First-principles data

crystal, symmetry, measured, method, volume [Å³/atom]
Nb4MoC5, I4/m, -, DFT-PBE, 11
Li2MnF4, Pc, -, DFT-PBE, 14
Te2SO7, Pmn2_1, volume 14.33 Å³/atom (diffraction), r2SCAN+rVV10, 14
NbScRa2O6, Amm2, -, DFT-r2SCAN, 15